Calculated properties

compound, space group, case, theory, remark, result, experiment
Al3Ga3WO12 (aluminum gallium tungsten oxide), R3, -, DFT-PBE, -, density 5.932 g/cm^3; average nearest-neighbor distance ⟨dNN⟩ 1.904 angstrom; unit cell dimension a 8.839 angstrom; unit-cell parameter c 8.267 angstrom; mean Al-site bond distance (CN = 7) 2.093 angstrom, -
Ga2Tl2Se3Te, P3m1, -, PBE+D3(BJ), -, heat of formation -0.2 eV/atom, -
magnesium metagermanate ilmenite, -, -, r2SCAN+rVV10, -, heat of formation -2.4 eV/atom, MgGeO3 (phase not stated): formation enthalpy = -1208.3 kJ/mol (298 K)
LuCuPF, R3m, -, DFT-PBE, -, average volume per atom 16 Å^3/atom, -
MgFe2O4 (magnesium ferrite), I41/amd, +1.6% (100) biaxial strain, DFT-PBEsol, -, average volume per atom 11 Å^3/atom, unstrained MgFe2O4 (P4122): volume = 9.98 Å³/atom (diffraction)
MoV2TaCN3, P3m1, -, HSE03, -, theoretical Eg 0.0 eV, -
Lu4Mn3O10 (lutetium manganese oxide), I4/mmm, -, PBE+U, -, average volume per atom 12 Å^3/atom, -
NiPt3Ge2Si2, Pm, -, AM05, -, density of states N(E) averaged over approximately EF ± 0.2 eV 0.297 states/eV per atom, -
intermetallic FePt2Mn, Pmmm, -, LAK, -, density of states N(E) averaged over approximately EF ± 0.4 eV 0.406 states/eV per atom; highest spin moment of any atom 3.909 Bohr magnetons, -
Sc4Te2Se, R-3m, -, DFT (LDA), -, density of states N(E) averaged over approximately EF ± 0.2 eV 1.021 states/eV per atom, -
Cu3CrF7 (copper chromium fluoride), C2/c, -, DFT-r2SCAN, -, magnetic moment per atom 0.0 μB per atom, -
C (carbon), Fd-3m, -, DFT-PBEsol, -, B0 451 GPa, bulk modulus = 460 GPa (diamond)
GaAs (gallium monoarsenide), -, nanosheet, DFT-PBE, doubtful, vacuum work function 5.2 eV, -
HfZrSn2Te8 (hafnium zirconium tin telluride), -, "nanosheet, biaxial in-plane strain ε = +0.75%", DFT-r2SCAN, -, vacuum work function 5.3 eV, -
PbZn2Cd2GeO8, Pmm2, -, HSE06@PBE, -, theoretical direct band gap 1.504 eV, -
Mn2RuCoGe2 (manganese ruthenium cobalt germanide), P-6m2, -, PET-OMat-S (machine-learned potential), -, C44 15.48 GPa, -
HfVW2Si4, Pmm2, on the lattice of HfTiW2Si4, AM05, -, density of states N(E) averaged over approximately EF ± 0.2 eV 0.559 states/eV per atom, -
HfZrNb2O8 (hafnium zirconium niobium oxide), P-4m2, -2% (001) biaxial strain, DFT-PBE, -, strain along the (001) plane normal 1.149 %, -
PbO, -, sheet, DFT-PBE, -, valence band maximum below the vacuum level 4.5 eV, -
HfSrBaGeO6, F-43m, -, DFT-PBEsol, without LO-TO splitting, ω_max(Γ) 797 cm-1, -
Si3C, P-4m2, -, DFT-r2SCAN, -, C33 262.4 GPa; C44 127.6 GPa; isotropic Poisson ratio (VRH) 0.208; empirical Vickers hardness estimate 14.53 GPa; longitudinal acoustic velocity (polycrystalline average) 9.793 km s⁻¹; polycrystalline transverse sound velocity 5.947 km s⁻¹, -
cubic VCaO3, -, -, DFT-PBEsol, -, heat of formation -2.8 eV/atom, -
In2GaAlAs4 (indium gallium aluminum arsenide), I-4, -, DFT-PBEsol, -, theoretical direct band gap 0.367 eV, -
intermetallic FeCo2Ni, P4/mmm, -, SCAN, -, theoretical Eg 0.0 eV, -